First-principles data

Al3Ni5 (Cmmm), (001) in-plane biaxial strain of -2%
functional: DFT (PBEsol)
remark: doubtful: the k-mesh, or the interpolation on it, may be too coarse
electronic density of states near the Fermi level (within about 0.2 eV): 0.484 states/eV per atom

ScTeCl, free-standing 2D crystal, using the GaTeCl cell parameters
functional: hybrid DFT (HSE06)
ionization potential (IP): 7.7 eV

ordered Mg0.875Zn0.125O (Cmmm), uniaxial strain ∥ [100]: -0.75%
functional: DFT (PBE)
average electron effective mass: 0.35 m₀

As (arsenic) (Cmce)
functional: PBE+D3
volume per atom: 23 A^3/atom
experimental value: volume 22.43 Å³/atom (diffraction)